First-principles data

With r2SCAN, we obtain for a neutral vacant S site (Va(S)) (next to 2 Mo and 1 W) in a sheet of W2MoS6 (27 atoms per supercell) an E_vac − E_VBM of 5.79 eV. With PBE, we obtain for the (11-20) surface plane of RbScO2 [R-3m] (thickness t = 8.0 Å) an E_vac − E_VBM of 3.28 eV. Calculations on the (111) surface of Cs2SnI6 [Fm-3m] (20.0 Å film) with PBEsol yield an E_vac − E_VBM of 5.59 eV. Measurements on Cs2SnI6 (Fm-3m) find an ionisation energy of 5.92 eV (approximate value, X-ray photoelectron spectroscopy). With PBE0@PBE, we obtain for the (1 0 0) surface plane of orthorhombic magnesium silicon nitride [Pna21] (thickness t = 8.0 Å) an E_vac − E_VBM of 6.10 eV. Calculations on the (11-20) surface plane of Y2SSe2 [P-6m2] (thickness t = 6.6 Å) with PBE yield an E_vac − E_VBM of 3.68 eV. With PBEsol, we obtain for the (11-20) surface plane of ZnGePAs [R3m] (thickness t = 7.8 Å) an E_vac − E_VBM of 5.08 eV. Calculations on the (1 0 0) surface plane of α-PbO2-type germanium dioxide (thickness t = 4.4 Å) with HSE06@PBE yield an E_vac − E_VBM of 9.41 eV. With PBE0@PBE, we obtain for the (001) surface of MgF2 [Pa-3] (5.0 Å film) an E_vac − E_VBM of 10.56 eV. Calculations on the (11-20) surface plane of ZnSiN2 (zinc silicon nitride) [R3m] (thickness t = 4.6 Å) with HSE06@PBE yield an E_vac − E_VBM of 6.55 eV. Calculations on the (11-20) surface plane of ilmenite-type magnesium metagermanate (thickness t = 9.9 Å) with PBE0@PBE yield an E_vac − E_VBM of 8.68 eV. Calculations on the (100) surface of rutile TiO2 [P42/mnm] (11.5 Å film) with PBE yield an E_vac − E_VBM of 7.66 eV. In experiments on TiO2 (P42/mnm), the ionisation energy is 7.36 eV (single crystal, (001) face, photoelectron spectroscopy). With LDA, we obtain for the (11-20) surface plane of CuPt-ordered In0.5Ga0.5Sb [R3m] (thickness t = 9.1 Å) an E_vac − E_VBM of 4.66 eV. Calculations on the (1 1 0) surface plane of Ge (germanium) (8.0 Å thick hydrogen-passivated film) with PBE+D3(BJ) yield an E_vac − E_VBM of 4.44 eV. Calculations on the (0001) surface plane of InCu3O2 [R-3m] (thickness t = 6.5 Å) with PBEsol yield an E_vac − E_VBM of 4.78 eV. Calculations on a sheet of Sn2S3Se [Cm] (1 layer) with LDA (remark: doubtful) yield an E_vac − E_VBM of 6.39 eV. Calculations on the (11-20) surface plane of ordered GaP0.5As0.5 [P3m1] (thickness t = 7.8 Å) with PBEsol yield an E_vac − E_VBM of 5.36 eV. With HSE06@PBE, we obtain for an ultrathin sheet of Hf2SnS6 an E_vac − E_VBM of 7.08 eV. With PBEsol, we obtain for the (11-20) surface plane of Si3GeSn2 [P3m1] (8.3 Å thick hydrogen-passivated film) an E_vac − E_VBM of 4.59 eV. Calculations on the (1 0 1) surface plane of ordered Mg2Si0.5Ge0.5 [P4/mmm] (thickness t = 7.2 Å) with r2SCAN yield an E_vac − E_VBM of 3.45 eV. Calculations on the (0 1 0) surface plane of SiO2 (silica) [Pna21] (thickness t = 10.6 Å) with revPBE yield an E_vac − E_VBM of 7.90 eV. Experiment gives SiO2 (amorphous) an ionisation energy of 9.4 eV. Calculations on the (11-20) surface plane of KHgAs [P63/mmc] (thickness t = 9.0 Å) with HSEsol yield an E_vac − E_VBM of 4.33 eV. With r2SCAN, we obtain for the (100) surface of AlSc4N5 [I4/m] (13.9 Å film) an E_vac − E_VBM of 3.80 eV. Calculations on the (110) surface of zinc-blende CdTe [F-43m] (7.0 Å film) with LDA yield an E_vac − E_VBM of 5.37 eV. In experiments on it, the ionisation energy is 5.78 eV ((110) face, photothreshold). With PBEsol, we obtain for an ultrathin sheet of Bi2Sb2As2Se2Te7 (remark: doubtful) an E_vac − E_VBM of 5.07 eV.